First-principles data

Within HSE06, NaNbO3 in R3c is found to have a calculated band gap of 4.32 eV. When NaNbO3 (Pbcm) is measured, the optical gap is 3.5 eV (at an unstated temperature, by electron energy-loss spectroscopy, on a polycrystal).
Within HSE06, ordered In$_{0.5}$Al$_{0.5}$Se in No. 15 is found to have a calculated band gap of 1.66 eV.
Within HSE06, Gd$_4$Cr$_4$SiO$_{20}$ in No. 12 is found to have a calculated band gap of 2.04 eV.
Y$_6$Al$_{11}$GeN$_{18}$ in No. 1 was studied in r²SCANh, where its calculated band gap equals 1.48 eV.
Within HSE06, In4GaTe5 in Cm is found to have a calculated band gap of 1.07 eV.
MoSeCl in P-1 was studied in HSE06, where its calculated band gap equals 1.39 eV.
Within HSE06, MgV2O4(OH)4 in C2 is found to have a calculated band gap of 4.01 eV.
Zn15Hf16OsO48 in R3 was studied in HSE06, where its calculated band gap equals 3.02 eV.